| Compound | Symmetry | observed | Theory | Remark | Bulk over shear modulus | Longitudinal sound speed [km/s] | Transverse sound speed [km/s] | Mean sound speed [km/s] | Debye temperature [K] | Minimum lattice thermal conductivity [W/(m K)] |
|---|---|---|---|---|---|---|---|---|---|---|
| CaLaFeWO6 | P1 | - | r2SCAN+U | - | 2.69 | 5.76 | 2.87 | 3.22 | 413 | 1.2 |
| MnP-type RuP | - | - | r2SCAN | metallic, and in good metals electrons carry most of the heat | 2.05 | 6.48 | 3.52 | 3.93 | 492 | 1.3 |
| TlPrTe2 | R-3m | - | r2SCAN+rVV10 | - | 1.68 | 2.97 | 1.71 | 1.90 | 171 | 0.32 |
| Y(CN2)F | P21/m | - | r2SCAN | - | 1.99 | 6.25 | 3.43 | 3.82 | 495 | 1.4 |
| hexagonal Sr2CuAuAs2 (strontium copper gold arsenide) | P-6m2, no. 187 | - | r2SCAN | metallic, and in good metals electrons carry most of the heat | 1.63 | 4.10 | 2.38 | 2.64 | 274 | 0.60 |
| tetragonal Ca4 O1 P2 | I4/mmm, no. 139 | - | r2SCAN | - | 1.37 | 7.10 | 4.31 | 4.77 | 509 | 1.1 |
| monoclinic C6H10N3O11P2Tb | C2/c, no. 15 | - | r2SCAN+rVV10 | - | 2.09 | 4.69 | 2.54 | 2.83 | 388 | 1.1 |
| rhombohedral Rh3Bi2S2 (rhodium bismuth sulfide) | R-3m, no. 166 | Rh3Bi2S2 (low-temperature threefold monoclinic superstructure, C2/m): Debye temperature = 209 K (single crystal, calorimetric, low-temperature specific heat) | r2SCAN | metallic, and in good metals electrons carry most of the heat | 2.72 | 4.01 | 1.99 | 2.23 | 248 | 0.62 |
| LaIrBN | P4/nmm | - | r2SCAN | metallic, and in good metals electrons carry most of the heat | 2.40 | 5.37 | 2.78 | 3.11 | 382 | 1.0 |
| rhombohedral Mn2AlCr3S8 (manganese aluminum chromium sulfide) | R-3m, no. 166 | - | r2SCAN | - | 2.31 | 6.31 | 3.30 | 3.69 | 416 | 1.0 |
| BaAgSn | Imm2 | - | r2SCAN | metallic, and in good metals electrons carry most of the heat | 1.70 | 3.30 | 1.89 | 2.10 | 201 | 0.41 |
| TiCo4Ga3 | I4/mmm | - | r2SCAN | metallic, and in good metals electrons carry most of the heat | 1.76 | 6.05 | 3.44 | 3.82 | 497 | 1.4 |
| orthorhombic F1 La4 N3 | Cmmm, no. 65 | - | r2SCAN | metallic, and in good metals electrons carry most of the heat | 1.92 | 5.31 | 2.94 | 3.28 | 371 | 0.90 |
| triclinic Mg2MnNbO6 (magnesium manganese niobium oxide) | P1, no. 1 | - | r2SCAN+U | - | 1.91 | 7.87 | 4.37 | 4.87 | 659 | 1.9 |
| ZnAl2Te3Se | P1 | - | r2SCAN+rVV10 | - | 1.67 | 3.83 | 2.21 | 2.45 | 239 | 0.49 |
| tetragonal Mg-Ir-Au-In compound MgIrAuIn | P4mm, no. 99 | - | r2SCAN | metallic, and in good metals electrons carry most of the heat | 3.34 | 3.69 | 1.71 | 1.92 | 222 | 0.59 |
| ZrF4·3H2O | P-1 | - | r2SCAN+rVV10 | - | 2.11 | 4.68 | 2.52 | 2.81 | 404 | 1.3 |
| monoclinic H2 In1 O14 Rb3 Si5 | Cc, no. 9 | - | r2SCAN | - | 1.66 | 5.00 | 2.89 | 3.21 | 394 | 1.0 |
| HfZrAu2Ga2 | P-6m2 | - | r2SCAN | metallic, and in good metals electrons carry most of the heat | 2.08 | 4.37 | 2.37 | 2.64 | 298 | 0.73 |
| orthorhombic LaMoO4 (lanthanum molybdenum oxide) | Cmcm, no. 63 | - | r2SCAN+U | - | 2.08 | 5.05 | 2.73 | 3.05 | 366 | 0.95 |
| cubic Y-Mn-Ga compound Y4MnGa12 | Im-3m, no. 229 | - | r2SCAN | metallic, and in good metals electrons carry most of the heat | 1.50 | 4.82 | 2.87 | 3.18 | 357 | 0.84 |
| hexagonal ordered Mg2RuGe0.5Si0.5 | P-6m2, no. 187 | - | r2SCAN | metallic, and in good metals electrons carry most of the heat | 1.89 | 5.88 | 3.28 | 3.65 | 421 | 1.0 |
| monoclinic ordered Sc3AsTe0.5S1.5 | C2/m, no. 12 | - | r2SCAN | metallic, and in good metals electrons carry most of the heat | 1.54 | 6.13 | 3.62 | 4.01 | 441 | 1.0 |
| monoclinic Ti-Nb-Sn compound Ti2Nb6Sn | C2/m, no. 12 | - | r2SCAN | metallic, and in good metals electrons carry most of the heat | 3.22 | 5.24 | 2.46 | 2.76 | 313 | 0.82 |